Simulation summary

compound & symmetry & system & method & remark & result & observed \\
\hline
SnSi$_5$ & #156 & in the unit cell of GeSi$_5$ & GFN1-xTB (tight binding) & - & shear modulus (Hill average) 32.74 GPa; Young's modulus (Hill average) 88.60 GPa; elastic constant C11 148.5 GPa; elastic constant C12 78.45 GPa; elastic constant C13 68.33 GPa; elastic constant C33 177.6 GPa & - \\
InTlSb$_2$ & #123 & - & GGA-PBEsol & - & volume 27.7 Å³ per atom & - \\
NbTaPdSe$_6$ & - & freestanding sheet & rVV10 & - & work function 5.16 eV & - \\
Al$_4$Ni$_2$PtCo & #139 & - & EAM (force field) & - & lowest optical phonon at the zone centre (negative if imaginary) -88.52 cm⁻¹ & - \\
Hf$_2$SSe$_2$Te & #8 & +2.4% uniaxial deformation along [001] & PBE+D3(BJ) & - & volume 25.4 Å³ per atom & - \\
Zn$_3$CdMgS$_5$ & #160 & - & GGA-PBEsol & - & formation energy -0.87 eV per atom & - \\
cubic TiSrO$_3$ & #221 & +1% uniaxial deformation along [110] & GGA-PBEsol & - & electron effective mass 0.54 electron masses & TiSrO3 (Pm-3m): electron mass = 1.3 m_e (density-of-states, degenerate n-type, Schottky barrier tunnelling) \\
BaCuF4 & Cmc21 & - & revPBE & - & density of states within about 0.4 eV of the Fermi level 0.345 states/eV per atom & - \\
Al$_2$GaNi$_9$ & #123 & +3% axial strain along [100] at fixed cross-section & DFT-LDA & - & calculated band gap 0.00 eV & - \\
PdCo & #194 & - & GGA-PBEsol & - & volume 12.8 Å³ per atom & - \\
TiHfO$_4$ & #119 & ε$_{biax}$ = +2% in the (001) plane & GGA-PBEsol & - & calculated smallest direct gap 2.431 eV & - \\
Fe2SO4 & P21/c & - & PBE+U & - & volume 14.0 Å³ per atom & - \\
Ge$_2$N$_2$O & #36 & +1.6% (001) biaxial strain, out-of-plane dimension fixed & PET-OMat-S (machine-learned potential) & - & energy relative to the unstrained cell 5.960 meV/atom; mean in-plane stress, positive in tension 4.051 GPa & - \\
MnCuO$_2$ & #2 & - & DFT-LDA & - & magnetic moment 0.00 μB per atom & - \\
HfTiN2Cl2 & Pmm2 & - & PBE0 & - & calculated band gap 2.82 eV & - \\
CdZnSeTe & #25 & +1% uniaxial deformation along [010] & PBE+D3(BJ) & - & hole mass (harmonic mean over directions) 0.173 m_e & - \\
TiZrBa$_2$O$_6$ & #225 & - & GGA-PBE & - & lowest optical phonon at the zone centre (negative if imaginary) 84.59 cm⁻¹ & - \\
CdV$_2$Sc$_2$Mg & #65 & - & LAK & - & density of states within about 0.2 eV of the Fermi level 0.522 states/eV per atom & - \\
Ba2SnS4 & Ama2 & - & PET-MAD-S 1.6 (machine-learned potential) & - & shear modulus (Hill average) 15.33 GPa; Young's modulus (Hill average) 39.50 GPa; Poisson's ratio (Hill average) 0.288; longitudinal speed of sound in a polycrystal 3.580 km/s; transverse speed of sound in a polycrystal 1.953 km/s; elastic Debye temperature 206.9 K & - \\
AlBaSiH & #156 & ε$_{biax}$ = +0.5% in the (0001) plane & GGA-PBE & doubtful & mean electronic relative permittivity 14.34; long-wavelength refractive index (mean over directions) 3.787 & - \\
MoNbAs$_4$ & #8 & - & WC & - & calculated band gap 0.00 eV & - \\
Au & #225 & - & PET-OMat-S (machine-learned potential) & - & bulk modulus 131 GPa & bulk modulus = 167 GPa (fcc, ultrasonic) \\
Sb$_6$SeTe$_8$ & #8 & - & PET-OMat-S+D3(BJ) (machine-learned potential) & - & bulk modulus 28 GPa & - \\
HfSi$_2$N$_4$ & #122 & - & GGA-PBE & doubtful & formation energy -1.06 eV per atom & - \\
zinc-blende CdO & - & ε$_{biax}$ = -1.5% in the (001) plane & LAK & - & energy relative to the unstrained cell 1.588 meV/atom; mean in-plane stress, positive in tension -0.901 GPa & - \\
GaTaP & #189 & - & DFT-LDA & doubtful: it includes the strain energy of another functional's geometry & formation energy -0.27 eV per atom & - \\
Cs2SiF6 & Fm-3m & - & GGA-PBE & - & static dielectric constant 6.0 & - \\
ReMo$_2$HfS$_8$ & #156 & -4.5% uniaxial deformation along [0001] & PBE+D3(BJ) & - & lattice constant a 3.266 Å; lattice constant c 22.71 Å; density 6.437 g/cm³; mean distance to the nearest neighbour 2.428 Å; shortest distance from S to its first shell of neighbours 2.382 Å; longest distance from S to its first shell of neighbours 2.499 Å & - \\
PtHgAs & #129 & P = 1.5 GPa & PBE+SOC & doubtful & density of states within about 0.2 eV of the Fermi level 0.484 states/eV per atom & - \\
SiGe & Cm & - & GFN1-xTB (tight binding) & - & shear modulus (Hill average) 39.58 GPa; Young's modulus (Hill average) 101.5 GPa; Poisson's ratio (Hill average) 0.282; Vickers hardness (empirical estimate) 5.977 GPa; longitudinal speed of sound in a polycrystal 6.000 km/s & - \\
TaHfSi & #62 & - & GGA-PBE & - & density 12.07 g/cm³; mean distance to the nearest neighbour 2.654 Å; lattice constant a 6.985 Å; lattice constant b 3.618 Å; lattice constant c 8.438 Å; mean distance from the Ta site to its 6 nearest neighbours 2.696 Å & - \\
CdBe$_5$O$_6$ & #8 & - & DFT-LDA & - & mean distance from the Cd site to its 4 nearest neighbours 2.179 Å & - \\